{"formula": "Pt3IrSi4", "sg": "Cm", "xc": "revTPSS", "remark": "doubtful: it includes the strain energy of another functional's geometry", "E_form [eV atom⁻¹]": -0.74}
{"formula": "beta-mercuric sulfide", "xc": "DFT (r2SCAN)", "V/N [Å3/atom]": 26.2, "lab value": "volume = 25.05 Å³/atom (diffraction)"}
{"formula": "GaBP2", "sg": "R3m, rhombohedral", "xc": "PET-OMAD-S (machine-learned potential)", "V/N [Å3/atom]": 15.5}
{"formula": "tungstenite (tungsten disulphide)", "sg": "P6_3/mmc, hexagonal", "case": "2D sheet, N = 5 layers", "xc": "rev-vdW-DF2", "calculated E_gap [eV]": 1.08, "lab value": "WS2 (monolayer, P63/mmc): band gap = 2.41 eV (monolayer, 20 K, reflectance contrast spectroscopy)"}
{"formula": "HfTiSi2", "sg": "P21/m", "xc": "SevenNet-0 (machine-learned potential)", "V/N [Å3/atom]": 16.2}
{"formula": "cadmium(II) chloride (CdCl2)", "sg": "P-4m2, tetragonal", "case": "2D sheet, N = 2 layers", "xc": "PET-OMAD-S+D3(BJ) (machine-learned potential)", "energy of cleavage [J/m²]": 0.25}
{"formula": "SnGeSi2O8", "sg": "P3, trigonal", "xc": "DFT (LDA)", "remark": "doubtful: it includes the strain energy of another functional's geometry", "E_form [eV atom⁻¹]": -2.29}
{"formula": "D0a NbNi3", "xc": "DFT-PBEsol", "average DOS within approximately ±0.4 eV of the Fermi level [states/eV per atom]": 0.662}
{"formula": "Al3B5N8", "sg": "Cm", "case": "S substituting for N (site 4 of 6), 1 in 16", "xc": "DFT (LDA)", "cell spin magnetic moment [μ_B]": 0.940, "largest on-site spin moment [μ_B]": 0.441}
{"formula": "ordered GeS0.5Te0.5 (010)", "sg": "Cm, monoclinic", "case": "10.1 Å thick film", "xc": "DFT-PBE", "surface energy σ [J/m²]": 0.26}
{"formula": "AgCuAl", "case": "(100) slab, ~8 Å thick, outermost Ag replaced by Ni", "xc": "DFT (LDA)", "work function φ [eV]": 4.62}
{"formula": "Ga3PAs2 (100)", "sg": "I-4m2, tetragonal", "case": "4.0 Å thick film", "xc": "DFT-PBEsol", "surface energy σ [J/m²]": 0.60}